Simulation summary

compound & symmetry & system & theory & remark & result & experimental value \\
\hline
NbRuNiAl & I-4m2, tetragonal & - & LDA & - & mean density of states in a window of roughly ±0.2 eV centred on E_F 0.643 states/eV per atom; average Fermi velocity 2.347 10⁵ m/s & - \\
Na2HgBrCl3 & Amm2 & - & LDA & - & formation energy from the elements -1.48 eV/atom & - \\
Ca2AuBi & Fm-3m & -2.25% biaxial strain in the (001) plane & PBEsol & - & mean atomic volume 25.4 Å^3/atom & - \\
VSn3 & I4/mmm & - & HSE06 & without LO-TO splitting & maximum zone-center phonon frequency (no LO-TO splitting) 139 cm⁻¹ & - \\
ordered PbSe0.5Te0.5 & Pmm2, orthorhombic & - & HSE06 & - & theoretical minimum direct energy gap 0.868 eV & PbSe0.5Te0.5 (alloy, Fm-3m): band gap = 0.3 eV (300 K, optical gap) \\
gold monosulfide & C2/m, monoclinic & under biaxial strain of -1.5% in the (100) plane & rev-vdW-DF2 & - & mean atomic volume 21.7 Å^3/atom & - \\
MnGa2Al6 & P-62m, hexagonal & - & AM05 & - & mean atomic volume 15.4 Å^3/atom & - \\
Sr2Sc2O5 & P4/mmm, tetragonal & - & r2SCAN & - & lowest Γ-point phonon frequency excluding acoustic modes (imaginary reported as negative) -30.13 cm⁻¹; mean high-frequency relative permittivity 3.926; n_∞ (orientational average) 1.982; optical birefringence (extraordinary minus ordinary) -0.046 & - \\